Computed values

compound  symmetry  system  method  remark  theoretical direct band gap [eV]  observed
Al3InP4  P-43m  +0.5% uniaxial strain along [001]  mBJ  -  2.450  -
Mo1 O6 W1  -  2D slab, uniaxially strained by -2.4% along a shortest lattice vector  HSE06@PBE  -  4.110  -
Fe1 Li1 N1  No. 186  [0001] axis strained uniaxially by +1.5%  DFT (PBE)  -  0.528  -
SnC2O6  C222  -  HSE06@PBE  -  4.280  -
AlPS₄ (aluminum thiophosphate)  No. 112  +3% biaxial strain parallel to (001), zero out-of-plane strain  GW (G₀W₀@PBE)  -  4.530  -
C3 Ge1 Si2  No. 186  in the SnSi₂C₃ lattice  HSE06@PBE  -  4.018  -
Mo2 O9 Sr3  No. 167  -  HSE06@PBE  -  4.683  -
TiSi3O8  P3  -  DFT (PBEsol)  doubtful  4.409  -
Mo1 S1 Se1  No. 187  -  HSEsol  -  1.388  -
As1 Mg3 P1  No. 25  (010) plane strained biaxially by +3%  GW (G₀W₀@PBE)  -  1.905  -
Mo1 Se1 Te1  No. 160  -  PBE+D3(BJ)  -  1.304  -
CaSnO₃ (calcium stannate)  No. 99  -  WC  -  2.560  -
bridgmanite (magnesium metasilicate)  -  [100] axis strained uniaxially by +1.5%  DFT (PBEsol)  -  5.726  unstrained MgSiO3 (enstatite, Pbca): band gap = 8.8 eV (300 K, normal-incidence specular reflectance)
SnSi7  P-43m  -  GW (G₀W₀@PBE)  -  0.665  -
Bi1 Rb3  No. 225  at 2 GPa  GW (G₀W₀@PBE)  -  1.403  -
Al2 As1 Ga2 Sb3  No. 160  -  DFT (PBE)  -  0.162  -
Li2 Nb1 S6 Ta1  No. 146  (0001) plane strained biaxially by -2%  HSE06@PBE  -  1.740  -
Hg1 Mg2 Se1 Te2  No. 156  (0001) plane strained biaxially by +1.2%  HSE06@PBE  -  1.164  -
NaZnHCl2  Pmmm  -  DFT (PBEsol)  -  3.344  -
O4 Sn1 Zr1  No. 164  (0001) plane strained biaxially by +0.75%  HSE06@PBE  -  3.563  -
Al1 As3 Ga1 In1  No. 156  under +3.6% shear between [0001] and [11-20]  HSE06@PBE  -  0.850  -
O6 Pb2 Sn1 Ti1  No. 38  under +2.4% shear between [010] and [001]  DFT (PBEsol)  doubtful: the cells may differ in a second way, such as a distortion that only some of them made, so their differences needn't come from the stated change  2.215  -
Mg3 O5 Zn2  No. 166  -  DFT (PBEsol)  -  2.405  -
Cl2 Cu1 Li1  No. 166  at 6 GPa  hybrid DFT (HSE06)  -  4.715  -
zinc-blende SnGe  -  at 6 GPa  DFT (r2SCAN)  -  0.293  -
Ba1 Cd1 F4  No. 123  -  GW (G₀W₀@PBE)  -  6.566  -
Al4 As1 In4 P4 Sb3  No. 160  (0001) plane strained biaxially by -1%  DFT (LDA)  -  0.164  -
Zn₂As₂O₇ (zinc pyroarsenate)  No. 12  in the Zn₂V₂O₇ lattice  DFT (PBE)  -  1.930  -
Bi1 S3 Sb1  No. 8  -  PBE+D3(BJ)  -  0.410  -
Al2 Ge1 O7 Si1  No. 8  (001) plane strained biaxially by -0.5%  HSE06@PBE  -  5.313  -
SnSSe  P-3m1  +1.5% biaxial strain in the (0001) plane, other dimensions held  PBE+D3(BJ)  -  0.919  -
hexagonal zinc telluride  No. 186  -  HSE06@PBE  -  2.226  ZnTe (P63mc): band gap = 2.3 eV (nanostructure, micro-photoluminescence of single nanowires at room temperature)